First-principles data

We ran PET-OMat-S+D3(BJ) (machine-learned potential) on TiSnS2Se2 in P3m1 (remark: without LO-TO splitting) and found that its highest Γ-point phonon frequency is 338 cm⁻¹.
We ran PBEsol on tungsten triselenide (WSe3) in P4/ncc (remark: without LO-TO splitting) and found that its highest Γ-point phonon frequency is 344 cm⁻¹.
When Ca2CdCuS4 in P4/mmm is calculated with LDA (remark: without LO-TO splitting), the highest Γ-point phonon frequency is 347 cm⁻¹.
When MgZn2Se3 in P3m1 is calculated with PBEsol (remark: without LO-TO splitting), the highest Γ-point phonon frequency is 309 cm⁻¹.
When Lu3NbO7 in Cmmm is calculated with MACE-MPA-0+D3(BJ) (machine-learned potential) (remark: without LO-TO splitting), the highest Γ-point phonon frequency is 777 cm⁻¹.
We ran PET-OMat-S (machine-learned potential) on Li4GaH4 in I4/m (remark: without LO-TO splitting) and found that its highest Γ-point phonon frequency is 1092 cm⁻¹.
When SrAu5 in P6/mmm (+1.5% uniaxial strain along [0001]) is calculated with PET-OMat-S (machine-learned potential) (remark: without LO-TO splitting), the highest Γ-point phonon frequency is 163 cm⁻¹.
We ran AM05 on digold sulfide (Au2S) in Pn-3m (at 6 GPa) (remark: without LO-TO splitting) and found that its highest Γ-point phonon frequency is 446 cm⁻¹.
We ran rVV10 on WReS3Te in P21/m (remark: without LO-TO splitting) and found that its highest Γ-point phonon frequency is 384 cm⁻¹.
We ran SevenNet-0 (machine-learned potential) on PbSi3Ge4 in P3m1 (remark: doubtful: it relaxed to a cell whose proportions differ from the given one's by over 8%; without LO-TO splitting) and found that its highest Γ-point phonon frequency is 437 cm⁻¹.
We ran GFN1-xTB (tight binding) on In5ScN6 in P31m (remark: without LO-TO splitting) and found that its highest Γ-point phonon frequency is 543 cm⁻¹.
We ran LCBOP (force field) on a sheet of carbon (C) (+3% uniaxial strain along a shortest lattice vector) (remark: without LO-TO splitting) and found that its highest Γ-point phonon frequency is 1519 cm⁻¹.
We ran MACE-MPA-0 (machine-learned potential) on ZnB2ZrO6 in R-3 (remark: without LO-TO splitting) and found that its highest Γ-point phonon frequency is 1165 cm⁻¹.
We ran r²SCAN on B4P2AsSb in Cm (remark: without LO-TO splitting) and found that its highest Γ-point phonon frequency is 768 cm⁻¹.
We ran PET-OMAD-S (machine-learned potential) on ordered Hg3SnSe3.5Te0.5 in Pm (remark: without LO-TO splitting) and found that its highest Γ-point phonon frequency is 167 cm⁻¹.
When rock-salt yttrium monobismuthide in Fm-3m is calculated with PBE (remark: without LO-TO splitting), the highest Γ-point phonon frequency is 138 cm⁻¹.
We ran PBEsol on smithsonite (zinc(II) carbonate) in R-3c (remark: without LO-TO splitting) and found that its highest Γ-point phonon frequency is 1404 cm⁻¹. In experiments on it, the highest zone-centre phonon is 1408 cm⁻¹ (powder, Raman).
When ordered Cd0.5Zn0.5Se in P3m1 is calculated with PBEsol (remark: without LO-TO splitting), the highest Γ-point phonon frequency is 210 cm⁻¹.
We ran PET-OMat-S (machine-learned potential) on MnWC2 in Amm2 (remark: without LO-TO splitting) and found that its highest Γ-point phonon frequency is 897 cm⁻¹.
We ran PET-OMat-S (machine-learned potential) on Co3Cu3Sn2 in R3m (remark: without LO-TO splitting) and found that its highest Γ-point phonon frequency is 225 cm⁻¹.
We ran MACE-MPA-0 (machine-learned potential) on CsPd2O3 in R-3m (remark: without LO-TO splitting) and found that its highest Γ-point phonon frequency is 458 cm⁻¹.
We ran MACE-MPA-0 (machine-learned potential) on VFeN2 in P-4m2 (remark: without LO-TO splitting) and found that its highest Γ-point phonon frequency is 405 cm⁻¹.
We ran PBEsol on Cs5RbBr6 in P-3m1 (remark: without LO-TO splitting) and found that its highest Γ-point phonon frequency is 107 cm⁻¹.
We ran PBEsol on 4H-Ag in P63/mmc (remark: without LO-TO splitting) and found that its highest Γ-point phonon frequency is 178 cm⁻¹.
When 4H-Ge in P63/mmc (+1.5% biaxial strain in the (10-10) plane) is calculated with Tersoff (force field) (remark: without LO-TO splitting), the highest Γ-point phonon frequency is 326 cm⁻¹. As measured, unstrained Ge (diamond, Fd-3m) has a highest zone-centre phonon of 300.6 cm⁻¹ (Raman).
When TlBPAs in R3m is calculated with LDA (remark: without LO-TO splitting), the highest Γ-point phonon frequency is 724 cm⁻¹.
When KTiOSe in Pmm2 is calculated with SevenNet-0 (machine-learned potential) (remark: doubtful: it relaxed to a cell whose proportions differ from the given one's by over 8%; without LO-TO splitting), the highest Γ-point phonon frequency is 440 cm⁻¹.
When Hg2ClI in I4mm is calculated with SevenNet-0+D3(BJ) (machine-learned potential) (remark: without LO-TO splitting), the highest Γ-point phonon frequency is 231 cm⁻¹.
We ran PET-OMat-S+D3(BJ) (machine-learned potential) on AlBNP in P-6m2 (remark: without LO-TO splitting) and found that its highest Γ-point phonon frequency is 1032 cm⁻¹.
When AgGa in Pm-3m (on the lattice of IrGa) is calculated with WC (remark: without LO-TO splitting), the highest Γ-point phonon frequency is 194 cm⁻¹.
We ran PBE on mercury(II) telluride (HgTe) in F-43m (remark: without LO-TO splitting) and found that its highest Γ-point phonon frequency is 97 cm⁻¹. As measured, HgTe (zinc blende, F-43m) has a highest zone-centre phonon of 116 cm⁻¹ (film, 1.5 K, resonant Raman scattering).
We ran PET-MAD-S 1.6 (machine-learned potential) on ordered Ga0.5Al0.5As in P3m1 (remark: without LO-TO splitting) and found that its highest Γ-point phonon frequency is 379 cm⁻¹.